Computed values

| Compound | Space group | Theory | Result | experiment |
|---|---|---|---|---|
| Ca2 Fe1 Si2 | C2/m, monoclinic | r²SCAN | log moment slope with log volume 0.47; hydrostatic bulk modulus 59.2 GPa | - |
| Fe7Al2 | P-3m1 | r²SCAN | wavelength (dip in reflectance) 400 nm; reflectance (dip in reflectance) 48 % | - |
| Ag1 S3 Sr1 Y1 | P21/m, monoclinic | r²SCAN | elastic constant (C46) 2.9 GPa | - |
| Fr3(HSeO4)(SeO4) | Cm | r²SCAN shifted to the HSE06 gap | onset of direct absorption at 1 per μm 6.32 eV; calculated onset above band gap 0.86 eV; onset of direct absorption at 10 per μm 7.09 eV; direct absorption at 589 nm 0.00 per μm; efficiency of an ideal solar cell 0.5 μm thick by direct absorption 0.0 % | - |
| C6H13Cl2NO2PtS | P-1, triclinic | r²SCAN+rVV10 | hole mass (at 10° from [110]) 6.8 m_e; hole mass (at 19° from [1−10]) 12 m_e; hole mass (at 16° from the normal to the ab plane) 32 m_e | - |
| Co1 Gd1 Si2 | Cmcm, orthorhombic | r²SCAN | quadrupole coupling size (Co) 6.00 MHz; highest NQR line (Co) 1.27 MHz | - |
| Ac2 F1 N1 O1 | P3m1, trigonal | r²SCAN | electron mass (in the ab plane) 0.34 m_e; electron mass (along c) 0.38 m_e | - |
| Ag1 Cu2 La6 | Immm, orthorhombic | r²SCAN | volume 29.8 Å³/atom | - |
| KCuZrTe2Se | Cmcm | r²SCAN+rVV10 | states at the Fermi level 0.023 per eV per atom | - |
| CsRbFe2Cl8 | C2/m | HSE06 | calculated least direct gap 3.71 eV | - |
| Ca1 Mo1 O3 | P-1, triclinic | r²SCAN+U | volume 12.0 Å³/atom | Ca1 Mo1 O3 (Pnma): volume 11.84 Å³/atom (diffraction) |
| In1 Ru6 V5 | Immm, orthorhombic | r²SCAN | field gradient Vzz (In) -2.21 ×10²¹ V/m²; field gradient's asymmetry (In) 0.44; quadrupole coupling size (In) 41.3 MHz; highest NQR line (In) 6.78 MHz | - |
| Ti6AlAs2 | P-62m | r²SCAN | field gradient Vzz (Al) -1.20 ×10²¹ V/m²; field gradient's asymmetry (Al) 0.00; quadrupole coupling size (Al) 4.27 MHz; highest NQR line (Al) 1.28 MHz; field gradient Vzz (As) 3.65 ×10²¹ V/m²; field gradient's asymmetry (As) 0.00 | - |
| Cl3 Hg1 Ti1 | P-1, triclinic | r²SCAN+U+rVV10 | formation energy -1.43 eV/atom | - |
| Bi1 Li1 S1 Th1 | P4/nmm, tetragonal | r²SCAN shifted to the HSE06 gap | refractive index at long wavelengths 3.79; electronic permittivity 14.4; refractive index at 589 nm 4.62; birefringence at long wavelengths 0.322; birefringence at 589 nm 0.213; onset of direct absorption at 1 per μm 1.08 eV | - |
| La2MgSn9 | P4/mmm | r²SCAN | bulk modulus 56 GPa | - |
| Ir5 Ti1 Y4 | P4/mmm, tetragonal | r²SCAN | nearest neighbours (Ti–Ir) 2.71 Å; nearest neighbours (Y–Ir) 2.92 Å | - |
| Ce2 Pd1 S4 | Fdd2, orthorhombic | r²SCAN shifted to the HSE06 gap | refractive index at long wavelengths 4.74; electronic permittivity 22.5; refractive index at 589 nm 2.62; birefringence at long wavelengths 0.992; birefringence at 589 nm 0.262; onset of direct absorption at 1 per μm 0.41 eV | - |
| Br6 Na1 Tl2 Y1 | P21/c, monoclinic | r²SCAN+rVV10 | electrons per atom (filled shells, Tl 6s) 2.0; band centre from the valence band top (filled shells, Tl 6s) -3.09 eV; electrons per atom (filled shells, Tl 6p) 0.8; electrons per atom (filled shells, Y 4d) 1.7; electrons per atom (filled shells, Br 4p) 5.4; band centre from the valence band top (filled shells, Br 4p) -1.49 eV | - |
| Ge1 Pd1 Sc2 | Fm-3m, cubic | r²SCAN | electrons per atom (filled shells, Ge 4p) 3.4; band centre from the Fermi level (filled shells, Ge 4p) -3.11 eV | - |
| cubic Na3SbSe4 | I-43m | r²SCAN+rVV10 | electron density of states mass 0.56 m_e; effective density of conduction states at 300 K 1.1e+19 per cm³; distance to the next conduction band 2.06 eV; hole mass 1.2 m_e; hole density of states mass 2.5 m_e; effective density of valence states at 300 K 9.7e+19 per cm³ | - |
| K1 Na2 Np1 O4 | Fmmm, orthorhombic | r²SCAN+U | electrons per atom (filled shells, K 3p) 5.9; band centre from the valence band top (filled shells, K 3p) -12.90 eV; electrons per atom (filled shells, Np 6d) 1.6; band centre from the valence band top (filled shells, Np 6d) -3.61 eV; electrons per atom (filled shells, Np 5f) 3.7; band centre from the valence band top (filled shells, Np 5f) -1.50 eV | - |
| PbCoBr4 | Cmcm | r²SCAN+U+rVV10 | hole mass (along c) 0.89 m_e; hole mass (along b) 1.0 m_e; hole mass (along a) 2.3 m_e | - |
| Cu1 Tc2 Zr3 | P4/mmm, tetragonal | r²SCAN | quadrupole coupling size (Cu) 12.9 MHz; highest NQR line (Cu) 6.44 MHz | - |